Within DFT-HSE06, TiRuTe in F-43m, no. 216 (on the lattice of ZrRuTe) is found to have a calculated direct band gap of 1.268 eV. layered LiCoO2 in R-3m, no. 166 (+2.4% uniaxial strain along [1-100]) was studied in PET-MAD-S 1.6+D3(BJ) (machine-learned potential), where its mean κ_lat (T = 300 K) equals 23.89 W/(m·K), its lattice thermal conductivity perpendicular to the c axis at 300 K equals 32.30 W/(m·K), its phonon thermal conductivity along the c-axis at 300 K equals 7.091 W/(m·K) and its Tr(κ_L)/3 at 300 K with zero isotopic mass variance equals 24.35 W/(m·K). Experiment gives unstrained LiCoO2 (R-3m) a thermal conductivity of 4 W/(m K) (polycrystal, 280 K, steady-state). In4Co4BiSb3 in P-43m, no. 215 was studied in DFT-PBEsol (remark: without LO-TO splitting), where its highest phonon wavenumber at q = 0 (without LO–TO splitting) equals 200 cm⁻¹. La2Ni2Al in Immm, no. 71 was studied in DFT-HSE06, where its calculated bandgap energy equals 0.0 eV. Tl2BiOF5 in I4mm, no. 107 (on the lattice of Cs2BiOF5) was studied in DFT-r2SCAN, where its lowest optical phonon frequency at Γ (imaginary shown as negative) equals -50.61 cm⁻¹. Ga3AsSb2 in P63mc, no. 186 (on the lattice of Al3AsSb2) was studied in DFT (LDA), where its calculated bandgap energy equals 0.0 eV. KIO3 in Pmn21, no. 31 was studied in DFT-HSE06, where its calculated bandgap energy equals 3.5 eV. As measured, KIO3 (P1) has an optical gap of 4.02 eV (single crystal, 298 K, optical absorption edge). Within HSEsol+SOC, HfInS in P4/nmm, no. 129 is found to have a calculated bandgap energy of 0.0 eV. Within DFT-PBEsol, Cd3Zn2Se2Te3 in Imm2, no. 44 (+1% biaxial strain in the (010) plane) is found to have an average volume per atom of 29 A^3/atom. Ge5SnS5Te in P3m1, no. 156 (-1.2% biaxial strain in the (0001) plane) was studied in DFT (LDA), where its average volume per atom equals 21 A^3/atom. BaPdAlGa in R3m, no. 160 was studied in PET-MAD-S 1.6 (machine-learned potential), where its G_Hill equals 25.14 GPa, its Hill Young's modulus E_H equals 66.09 GPa, its c11 equals 121.3 GPa, its c12 equals 64.89 GPa, its c13 equals 24.49 GPa and its c33 equals 85.89 GPa. Within DFT-HSE06, Ti2ZrNi4Sb4 in I-42m, no. 121 (+4.5% shear strain between [100] and [001]) (remark: without LO-TO splitting) is found to have a highest phonon wavenumber at q = 0 (without LO–TO splitting) of 279 cm⁻¹. Within DFT-r2SCAN, cubic AlN in F-43m, no. 216 (-2% uniaxial strain along [110]) is found to have a lowest optical phonon frequency at Γ (imaginary shown as negative) of 663.8 cm⁻¹, an average ε_∞ of 4.243 and an orientationally averaged refractive index in the long-wavelength limit of 2.060. Experimentally, unstrained AlN (P63mc) has a refractive index of 2.15 (infrared). Experimentally, unstrained AlN (zinc blende, F-43m) has an electronic permittivity of 4.2. BaO2 in Cmcm (-3.6% uniaxial strain along [010]) was studied in DFT-PBEsol, where its ε_s equals 9. Experimentally, unstrained BaO2 (I4/mmm) has a static permittivity of 10.7 (298 K, at 2 MHz). YRhH6 in R-3m, no. 166 was studied in DFT-r2SCAN, where its θ_D from elastic constants equals 509.6 K. In3Al2PAs4 in R3m, no. 160 was studied in PET-MAD-S 1.6 (machine-learned potential), where its c44 equals 27.43 GPa, its ν_H equals 0.287, its theoretical Vickers hardness (H_v, empirical model) equals 4.711 GPa, its polycrystalline longitudinal sound velocity equals 4.700 km/s, its transverse wave speed c_T in a polycrystalline solid equals 2.570 km/s and its θ_D from elastic constants equals 289.4 K.